First-principles data

compound	space group	system	measured	theory	remark	result
CoW4Nb5	P4/mmm, #123	-1.5% equibiaxial strain in (100)	-	DFT-PBEsol	not the ground state; doubtful	electronic DOS in a window of about ±0.2 eV centered on the Fermi energy 0.781 states/eV per atom; total energy per atom referenced to zero strain 9.298 meV/atom; mean in-plane stress (negative in compression) -6.010 GPa
Bi2Zr3As	Cmcm, #63	at the lattice parameters of Zr3Bi2Sb	-	PET-OMAD-S (machine-learned potential)	-	bulk modulus B 77 GPa
HgCd3S2Se2	R-3m, #166	-	-	MACE-MPA-0 (machine-learned potential)	-	ΔEf -0.4 eV atom⁻¹
Rh3ReCa2	R-3m, #166	-	-	DFT-PBEsol	-	mean atomic volume 18 Å³ per atom
Cd3Mg2S3Se2	R3m, #160	-	-	SOGGA	doubtful: it includes the strain energy of another functional's geometry	ΔEf -0.8 eV atom⁻¹
CaBPO5	P3121	-	volume 10.65 Å³/atom (diffraction)	DFT-PBEsol	-	mean atomic volume 11 Å³ per atom
FeCu2	P21/m	-	-	BEEF-vdW	not the ground state	magnetic moment 0.0 μ_B/atom
AlCr	Fd-3m, #227	-	-	DFT-r2SCAN	-	mean atomic volume 14 Å³ per atom
Sr3Sb2O4Te2	R-3m	-	-	rVV10	-	ρ 5.719 g/cm^3; average nearest-neighbor distance ⟨dNN⟩ 2.692 Å; unit-cell parameter a 3.846 Å; length of lattice vector c 56.15 Å; average nearest-neighbor distance at the 6-coordinate Sb site 2.799 Å
Cd3GeS3Te	Amm2, #38	-	-	DFT-r2SCAN	-	mean atomic volume 26 Å³ per atom
HgKRbSb	P-6m2, #187	-	-	DFT-r2SCAN	-	mean atomic volume 39 Å³ per atom
ZnCrHf2	P4/mmm, #123	-	-	DFT-PBEsol	-	elastic stiffness c13 106.0 GPa; elastic stiffness c33 163.0 GPa; elastic stiffness c44 49.34 GPa; isotropic Poisson ratio (VRH) 0.335; speed of sound (longitudinal, polycrystalline) 4.138 km s⁻¹; polycrystalline transverse sound velocity 2.062 km s⁻¹
InCo7	Fm-3m, #225	under an applied pressure of 5 GPa	-	MN15-L	-	electronic DOS in a window of about ±0.2 eV centered on the Fermi energy 1.267 states/eV per atom; spin polarization P close to the Fermi level -79.22 %; largest atomic spin magnetic moment 2.000 Bohr magnetons
TiCuO3	Pnma, #62	-	-	DFT-r2SCAN	-	largest atomic spin magnetic moment 0.642 Bohr magnetons; median photon energy hν for optical transitions 2.922 eV
ZnAg2Mg	P4/mmm, #123	at the lattice parameters of MgAg2Sn	-	HISS	-	computed electronic band gap 0.0 eV
SrHOF	P6_3mc, #186	-	-	mBEEF	doubtful: it includes the strain energy of another functional's geometry	ΔEf -2.8 eV atom⁻¹
CoPt5Zn4	P4/mmm	+1% biaxial strain in the (001) plane, other dimensions held	-	DFT-r2SCAN	-	magnetic moment 0.3 μ_B/atom
RuAgKCl6	P312, #149	-	-	DFT-r2SCAN	-	ΔEf -1.0 eV atom⁻¹
GaCr6Ge	Pm-3, #200	+1.2% equibiaxial strain in (001)	-	MACE-MPA-0 (machine-learned potential)	-	mean atomic volume 12 Å³ per atom
Ni4PtRu2Mn	P4/mmm, #123	-	-	SevenNet-0 (machine-learned potential)	-	mean atomic volume 12 Å³ per atom
CAl4Cl6O	R3m, #160	-	-	r²SCAN+D3(BJ)	-	mean atomic volume 26 Å³ per atom
CuPt6Sb	P4/mmm, #123	P4/mmm ordering, 33% unlike pairs	-	vdW-DF3-opt1	doubtful: it includes the strain energy of another functional's geometry	energy per atom referenced to the Fm-3m atomic arrangement -10.69 meV/atom
Al4AgPt2Co	Pmmm, #47	-	-	DFT-PBEsol	-	unit-cell parameter a 2.984 Å; unit-cell parameter b 5.786 Å; length of lattice vector c 6.464 Å; ρ 9.891 g/cm^3; average nearest-neighbor distance ⟨dNN⟩ 2.587 Å
Mg2Pb5Se2Te5	R3m, #160	-	-	DFT-PBEsol	-	ΔEf -0.5 eV atom⁻¹
MgMnMo2O8	P2	-	-	mBJ	-	largest atomic spin magnetic moment 4.443 Bohr magnetons
Ga2Al2PAs3	P3m1	-1% uniaxial strain along [0001]	-	DFT-r2SCAN	-	mean atomic volume 22 Å³ per atom
C13H10N4Te5	C2, #5	-1.5% equibiaxial strain in (010)	-	HSE06+D3	-	computed electronic band gap 1.9 eV
Ag2AuPd	P-3m1, #164	-	-	DFT-PBEsol	doubtful: the cell is unstable against strain in DFT	elastic stiffness c11 91.32 GPa; elastic stiffness c12 123.4 GPa; elastic stiffness c13 83.48 GPa; elastic stiffness c33 200.0 GPa; elastic stiffness c44 42.09 GPa
MnCN2	R-3m, #166	-	-	DFT-r2SCAN	-	mean atomic volume 11 Å³ per atom
WSe3	P4/mbm, #127	-	-	DFT-r2SCAN	doubtful: it includes the strain energy of another functional's geometry	ΔEf -0.1 eV atom⁻¹
PdIn2	I4/mcm	-	-	DFT-PBEsol	without LO-TO splitting	highest optical phonon frequency at Γ 208 cm⁻¹
AgNiPt4	P4/mmm, #123	magnetic moments reversed on every other (100) plane	-	DFT-PBEsol	-	electronic DOS in a window of about ±0.4 eV centered on the Fermi energy 1.250 states/eV per atom; largest atomic spin magnetic moment 0.272 Bohr magnetons; relative energy E_rel (FM-initialized state taken as zero) 19.56 meV per Ni atom